First-principles data

YTiBr6 (Fm-3m) was studied in PBEsol+SOC, where its calculated band gap equals 0.0 eV.
Within r²SCAN, HfIr5Sn4 (P4/mmm) (on the lattice of HfIr5Al4) is found to have a calculated band gap of 0.0 eV.
Within HSE, CrAu2 (Pnma) (at 3 GPa) is found to have a calculated band gap of 0.0 eV.
Within HSE, SrCu6F8 (R-3) (+1.5% biaxial strain in the (0001) plane) is found to have a calculated band gap of 1.9 eV.
Within r²SCAN, monoclinic Ga6PAs5 (C2) (uniaxially strained by +3% along [100]) is found to have a calculated band gap of 1.0 eV.
Within WC, hexagonal Zr5Ta (P-62m) (in the Ti5Ta lattice) is found to have a calculated band gap of 0.0 eV.
trigonal SnTi3C2Se2 (P3m1) was studied in HSE12s, where its calculated band gap equals 0.0 eV.
Within HSE, tetragonal Pt6InSb (P4/mmm) (in the Ni6InSb lattice) is found to have a calculated band gap of 0.0 eV.
Within GGA-PBEsol, Rh4InAl3 (P4/mmm) (-2% biaxial strain in the (001) plane) is found to have a calculated band gap of 0.0 eV.
Experimentally, MgCu2SnS4 (I-42m) has a band gap of 1.6 eV. Within HSE, tetragonal MgCu2SnS4 (P-42m) is found to have a calculated band gap of 1.4 eV.
Within DSH, C10H16N4O4 (P21/c) (at 1 GPa) is found to have a calculated band gap of 7.0 eV.
Measurements on BaTiSe3 (P31c) find a band gap of 0.2 eV (lowest absorption edge in polarised infrared transmission). tetragonal BaTiSe3 (P4mm) was studied in WC, where its calculated band gap equals 0.0 eV.
Within HSE, triclinic SrCaGe4O10 (P1) is found to have a calculated band gap of 4.5 eV.
rhombohedral Ba4Pd4Li3AuZn4 (R3m) was studied in HSE, where its calculated band gap equals 0.0 eV.
Within rVV10, monoclinic C4H4N8 (P2_1/c) (P = 1.5 GPa) is found to have a calculated band gap of 2.1 eV.
hexagonal Ni7Pd2 (P-62m) was studied in WC, where its calculated band gap equals 0.0 eV.
Within HSE, monoclinic Ag3Cd2AsO6 (C2/m) is found to have a calculated band gap of 1.4 eV.
monoclinic Y2C3N6 (C2/m) (+2.4% (001) biaxial strain, out-of-plane dimension fixed) was studied in SCAN, where its calculated band gap equals 2.8 eV.
Pb2SnS3 (Immm) (started as Imm2) was studied in HISS, where its calculated band gap equals 0.5 eV.
monoclinic K2Se5 (C2/m) (P = 1 GPa) was studied in PBE0, where its calculated band gap equals 2.1 eV.
Within HISS+SOC, orthorhombic AtBr2F (Cmc2_1) is found to have a calculated band gap of 2.8 eV.
rhombohedral Li4HgP2 (R-3m) was studied in HSE06@PBE, where its calculated band gap equals 1.1 eV.
BaCaCdP2 (Cmc21) was studied in HSE, where its calculated band gap equals 1.6 eV.
Within HSE, rhombohedral In4SeS2 (R-3m) is found to have a calculated band gap of 0.0 eV.
tetragonal Sc5RhAu4 (P4/mmm) (in the Sc5RhPd4 lattice) was studied in PBEsol+DMFT, where its calculated band gap equals 0.0 eV.
Within HSE, cubic Mn6FeInO2 (Fm-3m) is found to have a calculated band gap of 0.0 eV.
Within N12-SX, trigonal Pb2Sc2S3Po2 (P-3m1) is found to have a calculated band gap of 0.0 eV.
When Ti2O3 (R-3c) is measured, the band gap is 0.1 eV. Within DFT-LDA, Ti2O3 (Ia-3) is found to have a calculated band gap of 0.0 eV.
In the lab, unstrained WSe2 (layer-type, P63/mmc) shows a band gap of 1.2 eV. hexagonal WSe2 (P-6m2) (+3% (0001) biaxial strain, out-of-plane dimension fixed) was studied in r²SCAN+D3(BJ), where its calculated band gap equals 0.8 eV.
TaMo2N3 (R32) was studied in HSE, where its calculated band gap equals 0.0 eV.
Within HSE06+D3(BJ), tetragonal Ca2NiO3Br (P4/nmm) (remark: doubtful) is found to have a calculated band gap of 0.2 eV.
Within GW (G0W0@r²SCAN), orthorhombic SnAl2O4 (Cmcm) is found to have a calculated band gap of 2.9 eV.